Computed values

| Formula | Symmetry | observed | Functional | Computed electronic band gap [eV] |
|---|---|---|---|---|
| In2SeS2 | I41md | - | an optimally tuned hybrid with spin-orbit coupling | 3.4 |
| BaP3 | P21/c | - | HSE06 | 2.0 |
| Be$_2$Si$_2$AsP$_3$ | C2 | - | DD-r²SCANH with spin-orbit coupling | 1.7 |
| 1T-TiSe2 | P-3m1 | band gap = 0.08 eV (1T, normal (undistorted) phase, single crystal, ARPES) | HSE06 | 0.0 |
| AgBa$_2$O$_3$ | Immm | - | HSE06 | 1.2 |
| Sr4CaO5 | R-3m | - | HSE06 | 4.8 |
| BeZnGe$_2$N$_4$ | Pc | - | HSE06 | 4.0 |
| Zn$_2$CdTe$_3$ | Cc | - | HSE06 | 1.9 |
| Sr2Ag6In | P-3m1 | - | revTPSS | 0.0 |
| Ir$_4$CaLiGe$_4$ | P4/mmm | - | r2SCAN | 0.0 |
| Ti$_9$O$_2$N$_4$ | P$\bar{3}$c1 | - | HSE06 | 0.0 |
| Al2SiTe | I-42d | - | an optimally tuned hybrid with spin-orbit coupling | 1.6 |